DFT results

rVV10 gives SiSb in R3m an electronic DOS in a window of about ±0.2 eV centered on the Fermi energy of 0.034 states/eV per atom, a polycrystalline shear modulus in the Voigt-Reuss-Hill approximation of 19.88 GPa, an aggregate Young's modulus Y (VRH) of 49.25 GPa, an elastic modulus C11 of 96.48 GPa, an elastic modulus C12 of 25.98 GPa and an elastic modulus C13 of 14.41 GPa. r2SCAN meta-GGA gives Ni5Cu4Sn2Sb in No. 156 a lattice parameter a of 4.222 Å, a unit cell dimension c of 10.35 Å, a calculated density of 9.427 g/cm³ and a mean NN distance of 2.540 Å. HSE06 hybrid DFT gives CoPdNi2Si4 in No. 6 (+3% biaxial strain parallel to (001)) a calculated band gap of 0.00 eV. TM gives RbMgCuTe2 in I-4m2 (remark: doubtful) a directionally averaged hole effective mass (harmonic mean) of 0.529 m_0. optB88-vdW predicts that TiTa4Co5 in No. 123 (remark: doubtful: it includes the strain energy of another functional's geometry) has a formation energy of -0.20 eV/atom. rMS-RPBEl predicts that ordered In0.5Al1.5AsBi in No. 156 (keeping the InAl3As2Sb2 lattice) has an electronic DOS in a window of about ±0.2 eV centered on the Fermi energy of 0.114 states/eV per atom. PET-MAD-S 1.6 (machine-learned potential) gives V4WC4O in No. 166 (remark: without LO-TO splitting) a highest phonon wavenumber at q = 0 (without LO–TO splitting) of 700 1/cm. PET-OMat-S (machine-learned potential) predicts that Cu3Ag3Sn2Sb2 in No. 6 has a V/N of 20.0 Å3/atom. GAM predicts that Sc5Co in No. 12 (-0.5% biaxial strain parallel to (001)) has an electronic DOS in a window of about ±0.2 eV centered on the Fermi energy of 1.347 states/eV per atom. EAM (force field) predicts that Ni3Cu in No. 59 has a V/N of 11.3 Å3/atom. r2SCAN meta-GGA gives Sc2CoGa in No. 123 a V/N of 17.3 Å3/atom. r2SCAN+D3(BJ) gives CAl4Cl6O in R3m a formation energy of -1.08 eV/atom. GW (G0W0 from r2SCAN) predicts that ordered ZrPtSn0.25Ge0.25Si0.5 in No. 6 has a calculated minimum direct band gap of 1.586 eV. DFT (PBEsol) gives RuPtP in F-43m (-1% biaxial strain in the (110) plane) a V/N of 14.1 Å3/atom. LDA (VWN) predicts that SnRe2S5Te in P3m1 has an electronic DOS in a window of about ±0.2 eV centered on the Fermi energy of 0.626 states/eV per atom. r2SCAN meta-GGA gives ordered HgS0.5Se0.5 in No. 160 (R3m-type order, 50% pairs of dissimilar atoms) a V/N of 27.9 Å3/atom. DFT (PBEsol) predicts that LiCd2GaS4 in No. 82 (+1.5% biaxial strain parallel to (001)) has a calculated band gap of 1.78 eV. MS0 gives Cd2Mg4S5Se in P3m1 (+4.5% shear strain between [11-20] and [0001]) an electron effective mass of 0.28 m_0. AM05 gives CaMnSb2 in No. 129 a largest atomic spin magnetic moment of 3.924 μ_B. r2SCAN0 predicts that Mg2Cd2ZnTe5 in Imm2 has a calculated band gap of 3.14 eV. r2SCAN meta-GGA predicts that Pu2Rh2In in No. 127 ([110], [001] shear strain component = +1.5%) has a net magnetization of 1.96 μ_B/atom. r2SCAN meta-GGA gives D019 MoIr3 (uniaxially strained by +1.5% along [1-100]) a V/N of 14.6 Å3/atom. Experiment gives unstrained MoIr3 (P63/mmc) a volume of 14.29 Å³/atom (diffraction). HSE06 hybrid DFT predicts that MoN in No. 194 ([0001], [11-20] shear strain component = +3%) has an electronic DOS in a window of about ±0.2 eV centered on the Fermi energy of 0.277 states/eV per atom, an E_strained − E_unstrained of 7.495 meV per atom and a σ_shear of 8.066 GPa. PET-MAD-S 1.6+D3(BJ) (machine-learned potential) predicts that C2H12B2N2 in P21/c has a formation energy of -0.23 eV/atom. DFT (PBEsol) gives Zr3C in No. 182 a V/N of 18.5 Å3/atom. HSE03 gives Pt2ZnGe2 in No. 164 (pressure: 4 GPa) a V/N of 16.4 Å3/atom. PET-MAD-S 1.6+D3(BJ) (machine-learned potential) gives Al2Se5 in No. 12 (pressure: 4.5 GPa) a V/N of 21.9 Å3/atom. HSE06 hybrid DFT gives Mo3Rh4Ni in No. 35 an electronic DOS in a window of about ±0.2 eV centered on the Fermi energy of 0.689 states/eV per atom. HSE06 hybrid DFT gives SrBi2O6 in No. 162 (uniaxially strained by +3% along [11-20]) a calculated band gap of 2.54 eV. Experimentally, unstrained SrBi2O6 (P-31m) has an optical gap of 1.93 eV (diffuse reflectance). DFT (PBEsol) predicts that LaPt3 in No. 221 has a V/N of 18.1 Å3/atom. In experiments on it, the volume is 16.91 Å³/atom (diffraction). PBEsol+DMFT predicts that CrV2CN2 in No. 69 (+1% biaxial strain parallel to (001)) has a calculated band gap of 0.00 eV. r2SCAN+D3(BJ) gives C2H2N6O4 in No. 14 (pressure: 4.5 GPa) a longest C–neighbour distance in the first coordination sphere of 1.430 Å and a (V − V_0)/V_0 of -15.11 %.